Computed values

According to r2SCAN, TaNiB (Pnma) has a D_calc of 12.79 g/cm^3, an energy relative to competing phases of -29 meV/atom, an E_coh of 6.94 eV/atom and a DOS(E_F) of 0.08 per eV per atom.
At the r2SCAN level, Ca6RuBi2(10-1) (P21/c, monoclinic) shows an electron work function of 2.75 eV.
According to r2SCAN, CdZnI4 (I41cd) has a computed band gap of 3.10 eV.
According to r²SCAN+rVV10, BaSrPH(111) (P21/c, monoclinic) has a surface energy of 0.64 J/m2.
At the HSE06 level, CsLaNi3Hf2Te6 (P31m, trigonal) shows a computed smallest valence-to-conduction band separation at the same k-point of 1.86 eV and a computed E_g^SOC of 1.17 eV.
At the r²SCAN+rVV10 level, Li5Mg2Cu4Ge4 (F-43m) shows a computed band gap of 0.00 eV.
At the r²SCAN+U level, monoclinic WO2 (P21/c, monoclinic) shows a shear modulus of 104 GPa and a Young's modulus of elasticity of 273 GPa.
At the r²SCAN+rVV10 level, GaAlBi2 (I-42d, tetragonal) shows a magnetization M of 0.00 μ_B/atom.
At the r2SCAN level, TbTa4Fe10Al5 (I4/mmm, tetragonal) (remark: 4f moments left out) shows a magnetization M of 0.00 μ_B/atom.
According to PBE0, Ba3La(BO3)3 (R-3) has an E_f of -3.01 eV/atom.
At the HSE06 level, Bi2Ge2O7 (Fd-3m, cubic) shows a computed smallest valence-to-conduction band separation at the same k-point of 4.46 eV, a computed E_g^SOC of 3.42 eV, a D_calc of 8.62 g/cm^3 and an energy relative to competing phases of 131 meV/atom.
At the r2SCAN level, LaNiBi (F-43m) (temperature: 300) shows a lattice thermal conductivity along the most conductive direction at 300 K (BTE, r2SCAN) of 3.40 W m-1 K-1, a direction-averaged phonon thermal conductivity of the isotopically pure crystal at 300 K from the Boltzmann transport equation with r2SCAN of 3.41 W m-1 K-1, a relative weight of four-phonon processes in the scattering of heat-conducting phonons at 300 K (r2SCAN Boltzmann transport) of 21.7 %, a Λ_50 at 300 K (phonon BTE, r2SCAN) of 11.5 nm, a κ_lat along the a axis at 300 K from the phonon Boltzmann equation in r2SCAN of 3.40 W m-1 K-1 and a b-axis lattice thermal conductivity at 300 K from the Boltzmann transport equation with r2SCAN of 3.40 W m-1 K-1.
At the r2SCAN level, KInSb4 (Fdd2, orthorhombic) shows a shear modulus of 13 GPa and a Young's modulus of elasticity of 33 GPa.
At the r2SCAN level, RbAg3Au2 (Cmcm, orthorhombic) shows a D_calc of 9.24 g/cm^3, an energy relative to competing phases of 72 meV/atom, an E_coh of 2.78 eV/atom and a DOS(E_F) of 0.21 per eV per atom.
According to Meep, on r²SCAN with the gap of HSE06, Sr5Ga6O14 (P21/c, monoclinic) has a WGP ER (λ = 193 nm) of 7.2 dB and a wire-grid polarizer transmittance at 193 nm of 64 %.
At the r²SCAN+rVV10 level, Ag2In2Te3Se (C2, monoclinic) shows an E_f of -0.36 eV/atom.
According to r2SCAN, Ga2SbP (I-42d, tetragonal) has a D_calc of 5.03 g/cm^3, an energy relative to competing phases of 37 meV/atom and an E_coh of 3.25 eV/atom.
At the HSE06, of the electrons alone, at long wavelengths level, Hf3Ti7O20 (P21/c, monoclinic) shows a refractive index of 2.300 and an optical anisotropy Δn of 0.178.
According to r2SCAN, the (001) surface of HgCd3In2As2S4 (Pm) has a surface energy of 0.34 J/m2.
According to r2SCAN, YAl2N3 (Cmc21, orthorhombic) has a bulk modulus B of 176 GPa.
At the r2SCAN level, Zn2Sn2AsP3 (C2, monoclinic) shows a κ_lat along the a axis at 300 K from the phonon Boltzmann equation in r2SCAN of 26.08 W m-1 K-1, a b-axis lattice thermal conductivity at 300 K from the Boltzmann transport equation with r2SCAN of 24.44 W m-1 K-1, a phonon thermal conductivity along the c axis at 300 K from r2SCAN Boltzmann transport calculations of 25.60 W m-1 K-1, a Λ_50 at 300 K (phonon BTE, r2SCAN) of 502.6 nm, a direction-averaged phonon thermal conductivity of the isotopically pure crystal at 300 K from the Boltzmann transport equation with r2SCAN of 27.13 W m-1 K-1 and a relative weight of four-phonon processes in the scattering of heat-conducting phonons at 300 K (r2SCAN Boltzmann transport) of 10.0 %. In the lab, ZnSnP1.5As0.5 (alloy, I-42d) shows a thermal conductivity of 2.2 W/(m K) (300 K, flash thermal diffusivity).
At the r2SCAN level, chalcopyrite CuAlS2 (temperature: 300) shows a phonon thermal conductivity along the c axis at 300 K from r2SCAN Boltzmann transport calculations of 6.90 W m-1 K-1.
According to PBEsol, Cs4NiPdSbP3 (Amm2, orthorhombic) (temperature: 300) has a κ_L along the c axis at 300 K from the phonon BTE with PBEsol of 0.17 W m-1 K-1.
According to HSE06, AcThZn2SiAsO2 (P4mm) has a magnetization M of 0.00 μ_B/atom.